rutile SnO2 in P42/mnm was studied in DFT (PBE), where its V/N equals 12.6 A^3/atom. When it is measured, the volume is 11.92 Å³/atom (diffraction).